Computed values

Within DFT (r2SCAN), monoclinic strontium aluminate is found to have a lattice thermal conductivity in its best direction at 300 K by the Boltzmann equation in r2SCAN of 2.88 W/(m K).
ZrSn2O6 [P-31m] was studied in DFT (r2SCAN), where its lattice thermal conductivity in its best direction at 300 K by the Boltzmann equation in r2SCAN equals 17.68 W/(m K).
HgGa4As4Se [R3m] was studied in r2SCAN+rVV10, where its lattice thermal conductivity in its best direction at 300 K by the Boltzmann equation in r2SCAN equals 5.11 W/(m K).
KZn2(BO3)Br2 [R32] was studied in DFT (r2SCAN), where its lattice thermal conductivity in its best direction at 300 K by the Boltzmann equation in r2SCAN equals 1.30 W/(m K).
Within DFT (r2SCAN), spinel zinc gallate [Fd-3m] (temperature: 300) is found to have a lattice thermal conductivity in its best direction at 300 K by the Boltzmann equation in r2SCAN of 23.80 W/(m K), a mean lattice thermal conductivity with one isotope of each element at 300 K by the Boltzmann equation in r2SCAN of 24.18 W/(m K), a share of the heat-carrying phonons' scattering that is by four-phonon collisions at 300 K by the Boltzmann equation in r2SCAN of 4.1 %, a free path beyond which half of the heat is carried at 300 K by the Boltzmann equation in r2SCAN of 182.6 nm, a lattice thermal conductivity along a at 300 K by the Boltzmann equation in r2SCAN of 23.80 W/(m K) and a lattice thermal conductivity along b at 300 K by the Boltzmann equation in r2SCAN of 23.80 W/(m K). Measurements on it find a thermal conductivity of 19.46 W/(m K) (polycrystal, 295 K).
Within DFT (r2SCAN), ilmenite cadmium metastannate [R-3] is found to have a lattice thermal conductivity in its best direction at 300 K by the Boltzmann equation in r2SCAN of 9.29 W/(m K) and a rise in the lattice thermal conductivity in r2SCAN at 300 K with one isotope of each element of 1.48 %.
CdAlSbTe [R3m] was studied in DFT (r2SCAN), where its lattice thermal conductivity in its best direction at 300 K by the Boltzmann equation in r2SCAN equals 9.79 W/(m K).
Within DFT (r2SCAN), chalcopyrite CuBS2 is found to have a lattice thermal conductivity in its best direction at 300 K by the Boltzmann equation in r2SCAN of 12.83 W/(m K).